Computed values

tetragonal ScHf<sub>2</sub>TaO<sub>8</sub> [I-4] | HSE06 | computed smallest direct gap: 5.505 eV
trigonal Ta<sub>2</sub>V<sub>3</sub>CN<sub>4</sub> [P3m1], +1.2% biaxial strain parallel to (10-10) | PBE | density of states within about 0.2 eV of the Fermi level: 0.386 states/eV per atom | energy relative to the unstrained cell: 6.263 meV/atom | mean in-plane stress, positive in tension: 8.512 GPa
cubic NaLaSn<sub>2</sub>O<sub>6</sub> [Fm-3m] | HSE06 | computed band gap: 3.39 eV
SnSe, free-standing 2D crystal | PBEsol | computed smallest direct gap: 0.695 eV
ZrTa2 [Fmmm] | PET-OMAD-S (machine-learned potential) | lowest optical phonon at the zone centre (negative if imaginary): 46.79 cm⁻¹
hexagonal FeCoSn<sub>2</sub> [P6/mmm], +2.4% biaxial strain parallel to (0001) | PBEsol | computed band gap: 0.00 eV
tetragonal ordered Sn<sub>0.2</sub>Si<sub>0.3</sub>Ge<sub>0.5</sub> [I-4m2], [110] axis strained uniaxially by -0.8% | PBEsol | energy relative to the unstrained cell: 0.446 meV/atom | uniaxial stress, positive in tension: -0.668 GPa
tetragonal Sr<sub>2</sub>HfSnO<sub>6</sub> [P4/mmm] | r2SCAN | energy of formation: -3.11 eV per atom
NaCl-type LaSb, ε<sub>biax</sub> = +1.5% in the (001) plane, all other strains zero | PBE | energy relative to the unstrained cell: 6.403 meV/atom | mean in-plane stress, positive in tension: 1.919 GPa
NiAs-type AlP [P6<sub>3</sub>/mmc], P = 2 GPa, initial structure type NiAs | LDA | volume: 15.4 Å³ per atom
rhombohedral ordered In<sub>0.2</sub>Ga<sub>0.8</sub>As [R3m] | PBE | lattice constant a: 4.128 Å | lattice constant c: 50.65 Å | density: 5.121 g/cm³ | mean distance to the nearest neighbour: 2.503 Å | shortest distance from Ga to its first shell of neighbours: 2.480 Å | longest distance from Ga to its first shell of neighbours: 2.516 Å
orthorhombic ZnGeO<sub>2</sub> [Cmc2<sub>1</sub>], using the SnGeO<sub>2</sub> cell parameters | vdW-DF-cx | mean electron mass: 0.69 electron masses
trigonal TaSi<sub>5</sub>C<sub>6</sub> [P3m1] | PET-OMat-S (machine-learned potential) | energy of formation: -0.13 eV per atom
trigonal AlB<sub>3</sub>N<sub>3</sub>P [P3m1], at a pressure of 1 GPa | PBE | density of states within about 0.2 eV of the Fermi level: 0.091 states/eV per atom
tetragonal ScNbO<sub>4</sub> [P-4m2], at a pressure of 6 GPa | GLLB-SC | hole mass (harmonic mean over directions): 1.462 m_e
trigonal In<sub>4</sub>AlGaAs<sub>4</sub>Sb<sub>2</sub> [P3m1] | HSEsol | computed smallest direct gap: 0.428 eV
4H-SrMnO<sub>3</sub> [P6<sub>3</sub>/mmc], -1.5% biaxial strain parallel to (0001) | PBE (remark: not the ground state) | volume: 11.8 Å³ per atom [measured: unstrained SrMnO3 (P63/mmc): volume = 11.64 Å³/atom (diffraction)]
rhombohedral Pb<sub>4</sub>GeSeTe<sub>4</sub> [R3m], +1.6% biaxial strain parallel to (0001) | PBEsol | strain normal to the (0001) plane: -1.694 %
hexagonal close-packed Tc, at a pressure of 5 GPa | PBE | volume: 14.2 Å³ per atom [measured: Tc (P63/mmc) at ambient pressure: volume = 14.30 Å³/atom (diffraction)]
rhombohedral CsCdAs<sub>3</sub>O<sub>6</sub> [R3] | PBEsol | energy of formation: -1.31 eV per atom
trigonal GaAl<sub>2</sub>Sb<sub>3</sub> [P3m1] | PBEsol+D3(BJ) | computed band gap: 0.68 eV
monoclinic In<sub>3</sub>AuSn [Cm], -1.2% biaxial strain parallel to (001) | PBEsol | volume: 23.8 Å³ per atom
vacancy-ordered double perovskite Cs<sub>2</sub>HfCl<sub>6</sub> | PBEsol (remark: without LO-TO splitting) | top optical phonon: 330 cm⁻¹
tetragonal FePtNi<sub>6</sub> [P4/mmm] | PBE (remark: doubtful: it includes the strain energy of another functional's geometry) | energy of formation: -0.06 eV per atom
tetragonal Mg<sub>6</sub>Zn<sub>2</sub>CN [P4/mmm], +0.8% biaxial strain parallel to (100) | PBE | volume: 16.7 Å³ per atom
tetragonal Hf<sub>3</sub>NbO<sub>8</sub> [P-4m2] | MACE-MPA-0 (machine-learned potential) (remark: without LO-TO splitting) | top optical phonon: 682 cm⁻¹
VCuBr2F [P2/m] | r2SCAN | largest spin moment on one atom: 2.074 μB
orthorhombic Hg2Cd2SeSTe2 [Pmm2] | PET-OMAD-S (machine-learned potential) | volume: 30.4 Å³ per atom
Pd3Bi2AlCl2 [I-4m2] | PBE+D3(BJ) | density of states within about 0.2 eV of the Fermi level: 0.318 states/eV per atom
monoclinic GaAl<sub>3</sub>PAs<sub>3</sub> [Cm], [010] axis strained uniaxially by -0.8% | WC (remark: doubtful) | mean electron mass: 0.33 electron masses
orthorhombic LaY<sub>2</sub>NbO<sub>7</sub> [Cmcm] | HSE06@PBE | computed smallest direct gap: 5.021 eV
CdZnTe2 [P3m1], +1.5% biaxial strain in the (0001) plane | bond-order (force field) | lowest optical phonon at the zone centre (negative if imaginary): 62.62 cm⁻¹